Bulk modulus: calculated and measured

HfO2 (Pbca)
- calculated, r2SCAN: 218 GPa
- calculated, MACE-MPA-0 (machine-learned potential): 176.3 GPa
- calculated, PBEsol: 194.7 GPa
- expt.: 220 GPa (at room temperature, by x-ray diffraction under pressure)

yellow TlI
- calculated, rev-vdW-DF2: 16.42 GPa
- calculated, LDA: 22.8 GPa
- calculated, optB88-vdW: 16.8 GPa
- calculated, r2SCAN+rVV10: 18.55 GPa
- calculated, PBEsol: 18.14 GPa
- expt.: 17.1 GPa

perovskite RbMnF3
- calculated, LDA+U: 75.84 GPa
- calculated, SevenNet-0 (machine-learned potential): 51.5 GPa
- calculated, r2SCAN+rVV10: 73 GPa
- calculated, HSE06: 66 GPa
- calculated, r2SCAN+U: 69 GPa
- calculated, r2SCAN: 71.8 GPa
- calculated, PBEsol: 69.2 GPa
- calculated, PBE+U: 64.21 GPa
- expt.: 67.5 GPa (perovskite, 300 K, adiabatic, ultrasonic pulse)
- expt.: 68 GPa (cubic perovskite, adiabatic)
- expt.: 67.23 GPa (cubic perovskite, 295 K, adiabatic, from single-crystal elastic constants, ultrasonic pulse)
- expt.: 67 GPa (from the measured elastic constants of Rousseau et al. 1974)

K2Mg(CO3)2 (R-3m)
- calculated, r2SCAN: 64.2 GPa
- calculated, optB86b-vdW, Reuss's bound, as under hydrostatic pressure: 54.4 GPa
- calculated, SCAN, Reuss's bound, as under hydrostatic pressure: 59.2 GPa
- calculated, PBEsol: 58 GPa
- calculated, HSE06: 55.4 GPa
- calculated, BLYP, Reuss's bound, as under hydrostatic pressure: 37.7 GPa
- calculated, PBE: 49.2 GPa
- calculated, AM05, Reuss's bound, as under hydrostatic pressure: 40 GPa
- expt.: 57 GPa (single crystal, synchrotron single-crystal XRD in a diamond-anvil cell)

BaB2O4 (R3c)
- calculated, r2SCAN: 56 GPa
- expt.: 60.6 GPa (β)

Br (Cmce)
- calculated, rVV10: 17.95 GPa
- calculated, r2SCAN+rVV10: 14.9 GPa
- calculated, r2SCAN+D3(BJ): 12.92 GPa
- expt.: 13.3 GPa (solid, pressure derivative assumed 5.2, diamond-anvil XRD)
- expt.: 14.3 GPa (solid)
- expt.: 12.2 GPa (solid)

defect chalcopyrite HgGa2Se4
- calculated, PBE: 31.18 GPa
- calculated, PBEsol: 36.54 GPa
- calculated, r2SCAN: 38 GPa
- calculated, AFQMC on the volume (with the RPA's size correction): 44.5 GPa
- calculated, PET-OMat-S (machine-learned potential): 31.22 GPa
- calculated, r2SCAN+rVV10: 41 GPa
- calculated, PET-OMAD-S (machine-learned potential): 34.93 GPa
- expt.: 39 GPa (powder, high-pressure XRD to 13.2 GPa in methanol-ethanol)

LiScGe2O6 (P21/c)
- calculated, r2SCAN: 88 GPa
- expt.: 85.6 GPa (single crystal, single-crystal X-ray diffraction in a diamond-anvil cell)

A15 V3Ge (Pm-3n)
- calculated, PBE+D3: 202 GPa
- calculated, LDA: 216 GPa
- calculated, r2SCAN+D3: 204 GPa
- calculated, r2SCAN: 197 GPa
- calculated, PBEsol: 201.6 GPa
- calculated, PBEsol, Reuss's bound at 300 K, on the crystal relaxed again in that: 195 GPa
- calculated, SCAN: 200 GPa
- calculated, PBE: 185 GPa
- expt.: 176.7 GPa (A15, 4 K, adiabatic)
- expt.: 173 GPa (4.2 K)
- expt.: 170 GPa (300 K)

γ-Cu2V2O7
- calculated, r2SCAN+U: 82 GPa
- calculated, r2SCAN: 77.8 GPa
- calculated, r2SCAN+U+rVV10: 36 GPa
- expt.: 67 GPa (give or take 8, at room temperature, by x-ray diffraction under pressure, on a single crystal)

fcc Co
- calculated, PBEsol: 242.3 GPa
- calculated, RPBE: 188.1 GPa
- calculated, PBE+rVV10L: 222.2 GPa
- calculated, LDA: 267.4 GPa
- calculated, PBE: 214.1 GPa
- calculated, optB86b-vdW: 228 GPa
- calculated, r2SCAN: 212.6 GPa
- calculated, revPBE: 196.3 GPa
- expt.: 187 GPa (fcc)
- expt.: 182 GPa (300 K)

TiOBr (Pmmn)
- calculated, r2SCAN+rVV10: 43.2 GPa
- calculated, r2SCAN+D4: 37 GPa
- calculated, r2SCAN+U+rVV10: 42.2 GPa
- calculated, rVV10: 40.28 GPa
- expt.: 33.7 GPa (orthorhombic layered oxyhalide, ambient-pressure phase, 300 K, synchrotron x-ray powder diffraction)